Calculated properties

At the r2SCAN+rVV10 level, monoclinic digallium triselenide shows a unit-cell edge length a of 6.675 Å, a b of 11.698 Å, a unit-cell parameter c of 6.657 Å and a unit cell parameter beta of 108.75 degrees. As measured, Ga2Se3 (Cc) has a = 6.661, b = 11.652, c = 6.649 Å (X-ray powder diffraction, on the paper's own axes).
At the LAK level, alpha-ThSi2-type LaSi2 [I41/amd] shows a unit-cell edge length a of 4.422 Å and a unit-cell parameter c of 13.618 Å. Experimentally, it has a = 4.27, c = 13.74 Å (ThSi2 type).
At the PBEsol level, berthierite (FeSb2S4) shows a unit-cell edge length a of 11.008 Å, a b of 3.590 Å and a unit-cell parameter c of 13.402 Å. In the lab, FeSb2S4 (Pnma) shows a = 11.385, b = 3.765, c = 14.147 Å (orthorhombic berthierite, Pnma setting, powder XRD, on the paper's own axes).
According to r2SCAN, Na2WO4 (disodium tungstate) [Fd-3m] has a unit-cell edge length a of 9.089 Å. When it is measured, a = 9.122 Å (cubic spinel, ceramic, 300 K, powder XRD).